Simulation summary

## hafnium vanadium oxide (HfV₃O₈) [Pmmm, no. 47]
SevenNet-l3i5 (machine-learned potential) results
remark: without LO-TO splitting
highest Γ-point phonon frequency: 816 cm^-1

## Ga₃AsP₂O₁₂ [C2, no. 5], ε_biax = -1.6% in the (001) plane
DFT (PBEsol) results
atomic volume: 12.9 Å³ per atom

## strontium magnesium selenide (SrMgSe₂) [R3̄m, no. 166]
DFT (PBEsol) results
lowest q = 0 optical phonon frequency ν_opt (minus sign if imaginary): 115.8 cm^-1
average electronic part of the relative permittivity: 6.153
polarization-averaged long-wavelength refractive index: 2.480
signed birefringence (nε − nω): 0.026

## cinnabar HgTe, at a pressure of 1 GPa
DFT (PBEsol) results
remark: without LO-TO splitting
highest Γ-point phonon frequency: 166 cm^-1
experiment: HgTe (zinc blende, F-43m): highest zone-centre phonon 116 cm⁻¹ (film, 1.5 K, resonant Raman scattering)

## magnesium zinc oxide (Mg₂ZnO₃) [I4/mmm, no. 139], ε_biax = +0.8% in the (001) plane
SevenNet-0 (machine-learned potential) results
energy relative to the unstrained structure: 0.979 meV per atom
direction-averaged in-plane stress σip (positive for tension): 1.968 GPa

## SbVS₄ [P6̄m2, no. 187], NM calculation
vdW-DF-cx results
calculated energy band gap: 0.00 eV

## Cd₂PI [R3m, no. 160]
PET-OMat-S+D3(BJ) (machine-learned potential) results
formation energy: -0.26 eV atom⁻¹

## lanthanum lutetium titanium oxide (LaLuTi₂O₆) [I4̄2m, no. 121]
HSE03 results
calculated energy band gap: 0.00 eV

## tantalum vanadium carbide (Ta₂VC₃) [P6̄, no. 174]
DFT (PBEsol) results
formation energy: -0.04 eV atom⁻¹

## Ti2MnFe [P4/mmm], +0.75% biaxial strain in the (001) plane
PBE+D2 results
magnetic moment: 0.14 μ_B/atom

## ScBN₂ [R3, no. 146]
PBE+D3(BJ) results
CBM effective mass: 0.42 m_e

## RuCuAl2 [Cmmm]
SevenNet-l3i5 (machine-learned potential) results
lowest q = 0 optical phonon frequency ν_opt (minus sign if imaginary): 60.14 cm^-1

## tungsten molybdenum oxide (W₂MoO₉) [Cmmm, no. 65], +2.25% shear deformation between [001] and [010]
DFT (PBEsol) results
remark: doubtful: the gap is so narrow that the bands may be inverted
CBM effective mass: 0.22 m_e

## Cu-Cd-Pb compound Cu₂CdPb [Fm3̄m, no. 225]
PET-OMat-S (machine-learned potential) results
polycrystalline longitudinal elastic wave velocity vl: 2.754 km/s
vt (polycrystal): 0.726 km/s
Debye temperature derived from elastic moduli: 93.02 K

## lanthanum silver vanadium oxide (LaAgVO₄) [P4/nmm, no. 129]
PBE+U results
atomic volume: 14.1 Å³ per atom

## Gd-Cu-Zn-In compound GdCu₆Zn₂In₄ [Immm, no. 71]
PBE+U results
magnetic moment: 0.00 μ_B/atom

## KLiAu2S2 [Amm2]
r²SCAN+D3(BJ)-ATM results
hole conductivity effective mass (directional harmonic mean): 0.939 m_e

## ordered TaSi₀.₅Ge₀.₅ [Pmm2, no. 25], uniaxial strain ε = +1% along [010]
PET-OMAD-S (machine-learned potential) results
lowest q = 0 optical phonon frequency ν_opt (minus sign if imaginary): 125.2 cm^-1

## calcium gallium selenide (CaGa₂Se₄) [I4̄, no. 82]
DFT (r2SCAN) results
atomic volume: 26.7 Å³ per atom
experiment: CaGa2Se4 (Fddd): volume 25.00 Å³/atom (diffraction)

## Fe-Co-Pd compound Fe₅Co₄Pd [P4/m, no. 83], uniaxial strain ε = -1.6% along [110]
DFT (PBEsol) results
lattice constant c: 2.755 Å
ρ_calc: 9.044 g/cc
mean distance to the closest neighbouring atom: 2.420 Å
shortest bond length from Pd to its first coordination sphere: 2.563 Å
maximum distance from Pd to its first-shell neighbors: 2.949 Å
mean lateral strain ε_lat: 0.722 %

## strontium palladium zinc germanide (SrPdZnGe₂) [I4̄m2, no. 119]
DFT (PBE) results
remark: doubtful
near-Fermi-level density of states (DOS, window half-width ≈ 0.2 eV): 0.346 states/eV per atom

## lead strontium hafnium oxide (PbSrHf₂O₆) [P4/mmm, no. 123]
revPBE results
remark: doubtful
hole conductivity effective mass (directional harmonic mean): 1.520 m_e

## Ti-W-Ru compound TiWRu₂ [P4/mmm, no. 123]
DFT (PBEsol) results
atomic volume: 14.3 Å³ per atom

## manganese aluminum carbide (Mn₃AlC) [Pm3̄m, no. 221]
DFT (PBEsol) results
magnetic moment: 0.79 μ_B/atom
experiment: net moment 0.72 μB/atom (extrapolated to 0 K, from the saturation magnetisation, on an induction-melted alloy)

## zinc-blende SnC
PET-OMat-S (machine-learned potential) results
atomic volume: 16.4 Å³ per atom

## GeSiS4 [I-4]
hybrid DFT (HSE06) results
calculated energy band gap: 3.55 eV

## ordered Hg₀.₅Zn₀.₅Te [R3m, no. 160], ε_biax = -1.2% in the (0001) plane
Stillinger-Weber (force field) results
remark: without LO-TO splitting
highest Γ-point phonon frequency: 268 cm^-1

## CuAuH₂O₂ [Pm, no. 6], keeping the NaAuH₂O₂ lattice
DFT (PBEsol) results
mean distance to the closest neighbouring atom: 1.369 Å
average of the 8 shortest interatomic distances from the Cu site: 2.456 Å

## copper oxide (CuO), two-dimensional crystal, uniaxial strain εyy = +1.2%, y in-plane and ⊥ shortest lattice vector
DFT (PBEsol) results
mean distance to the closest neighbouring atom: 1.922 Å
thickness d from the bottommost to the topmost atom: 0.494 Å
shortest bond length from Cu to its first coordination sphere: 1.922 Å
maximum distance from Cu to its first-shell neighbors: 1.949 Å
transverse in-plane strain ε_trans: -0.694 %

## Cu₂NF [P4̄m2, no. 115], uniaxial strain ε = +3.6% along [110]
DFT (PBE) results
cell length a: 2.954 Å
lattice constant c: 5.588 Å
ρ_calc: 5.465 g/cc
mean distance to the closest neighbouring atom: 1.963 Å
shortest bond length from N to its first coordination sphere: 1.887 Å
maximum distance from N to its first-shell neighbors: 1.887 Å

## Li₂MgGeO₄ [C2/m, no. 12]
DFT (r2SCAN) results
calculated energy band gap: 4.26 eV
experiment: Li2MgGeO4 (orthorhombic Pmn2_1, Pmn21): band gap 5.47 eV (powder, 300 K, diffuse reflectance spectroscopy)

## ordered Cs₀.₅Rb₀.₅I [P4/mmm, no. 123]
DFT (PBEsol) results
lowest q = 0 optical phonon frequency ν_opt (minus sign if imaginary): 36.13 cm^-1
average electronic part of the relative permittivity: 3.428
polarization-averaged long-wavelength refractive index: 1.851
signed birefringence (nε − nω): 0.000